DFT results

formula, symmetry, system, expt., method, remark, result
LiCu7O4, "C2/m, #12", -, -, DFT-PBEsol, -, lowest optical phonon at the zone centre (negative if imaginary) 35.30 cm⁻¹
Co2Ir, "I4/mmm, #139", at a pressure of 5 GPa, -, CHGNet 0.3.0 (machine-learned potential), -, volume 12 Å³ per atom
Nb2S3Se, P3m1, -, -, DFT (LDA), -, volume 19 Å³ per atom
Pb2SnTiO6, "P4mm, #99", -, -, DFT-PBE, -, bulk modulus 71 GPa
TiIn, R-3m, -, -, DFT-r2SCAN, -, volume 20 Å³ per atom
ScInN2, "P4/mmm, #123", "uniaxial ε_[110] = +3.6%, ε⊥ = 0", -, DFT-HSE06, -, theoretical band gap 1.1 eV
Nb4AsP3, Cc, Cc order with 38% unlike pairs, -, PET-MAD-S 1.6 (machine-learned potential), -, volume 16 Å³ per atom
BaAl2TiO6, P4/mmm, on the lattice of BaAl2HfO6, -, DFT-r2SCAN, -, hole mass (harmonic mean over directions) 1.896 m_e
Ga5PAsSb3, "R3m, #160", -, -, PBE+D3(BJ), -, energy of formation -0.2 eV per atom
WSSe, P-6m2, -, "WSSe (P3m1): optical gap = 1.9 eV (film, 1 layer, 0 K, photoluminescence)", HSE06@PBE, -, theoretical band gap 1.3 eV
GdZnTl, P63/mmc, "+1.6% biaxial strain in the (0001) plane, other dimensions held", -, DFT-PBEsol, -, mean distance to the nearest neighbour 2.921 Å; shortest distance from Tl to its first shell of neighbours 2.744 Å; longest distance from Tl to its first shell of neighbours 2.744 Å
Hf3ZrC3As, Pmmm, -, -, DFT-r2SCAN, -, volume 14 Å³ per atom
ScInBN3, "P-3m1, #164", -, -, PET-OMat-S (machine-learned potential), -, lowest optical phonon at the zone centre (negative if imaginary) -415.8 cm⁻¹
GeMoAs2F4, "Amm2, #38", -, -, PBE+D2, doubtful: it includes the strain energy of another functional's geometry, energy of formation -1.1 eV per atom
PbZn4S4Se, "R3m, #160", -, -, MACE-MPA-0 (machine-learned potential), -, energy of formation -0.7 eV per atom
Mg3Zn2Cd3S8, "Pm, #6", -, -, DFT-PBEsol, -, theoretical band gap 1.8 eV
Ni4AgCuSn2, "R-3m, #166", -, -, PET-OMat-S (machine-learned potential), -, lowest optical phonon at the zone centre (negative if imaginary) 69.75 cm⁻¹
WMoS2Se2, "Pm, #6", -3% (001) biaxial strain, "WMoS2Se2 (alloy, P63/mmc): optical gap = 1.74 eV (nanostructure, UV-Vis absorbance)", HSE06@PBE, -, theoretical smallest direct gap 1.741 eV
InAlN2, "Cm, #8", "+1.6% equibiaxial strain in (001), other strain components zero", -, DFT-PBE, -, mean electron mass 0.16 electron masses
Li5MoNAs2, P4/mmm, -, -, DFT-PBEsol, -, density of states within about 0.2 eV of the Fermi level 0.414 states/eV per atom; shear modulus (Hill average) 53.51 GPa; Young's modulus (Hill average) 130.9 GPa; elastic constant C11 120.3 GPa; elastic constant C12 48.87 GPa; elastic constant C13 28.08 GPa
Zn5HgS6, "P3m1, #156", in the unit cell of Cd5HgS6, -, DFT-PBEsol, -, theoretical smallest direct gap 0.514 eV
GaAl7N8, P3m1, -, -, DFT (LDA), -, theoretical band gap 3.6 eV
1T-HfS2, "P-3m1, #164", shear strain of +3.38% between the [1-100] and [11-20] directions, -, DFT (LDA), -, lowest optical phonon at the zone centre (negative if imaginary) 149.7 cm⁻¹
Bi3TiAl2O9, "P4/mmm, #123", at a pressure of 8 GPa, -, DFT-PBEsol, -, density of states within about 0.4 eV of the Fermi level 0.181 states/eV per atom
WMo2ReS8, "P3m1, #156", +0.5% (0001) biaxial strain, -, PBE+D3(BJ), -, volume 17 Å³ per atom
CaZn3O4, "P3m1, #156", -, -, DFT-PBEsol, -, mean electron mass 0.22 electron masses
La2NiTi3O10, I-4m2, +3% biaxial strain in the (110) plane, -, DFT-PBE, -, density of states within about 0.4 eV of the Fermi level 0.177 states/eV per atom
In2GaAlO6, "Cm, #8", "uniaxial ε_[010] = -3%, ε⊥ = 0", -, DFT-PBEsol, -, "hole mass (harmonic mean over directions) 2.463 m_e; energy relative to the unstrained cell 10.29 meV/atom; uniaxial stress, positive in tension -9.260 GPa"
Pt4Ga7Al, "Amm2, #38", -, -, DFT (LDA), -, theoretical band gap 0.0 eV
TaNbCo6, "P-6m2, #187", under uniaxial strain of +2.4% in the [1-100] direction, -, SevenNet-0 (machine-learned potential), -, "energy relative to the unstrained cell 2.623 meV/atom; uniaxial stress, positive in tension 2.888 GPa"
hcp Sc, P63/mmc, +2.25% biaxial strain in the (10-10) plane, -, TPSS, -, density of states within about 0.2 eV of the Fermi level 2.128 states/eV per atom; mean Fermi velocity 2.151 10⁵ m/s
WMoS4, Pm, "+1% biaxial strain in the (001) plane, other dimensions held", -, PBE+D3(BJ), doubtful, mean electron mass 0.62 electron masses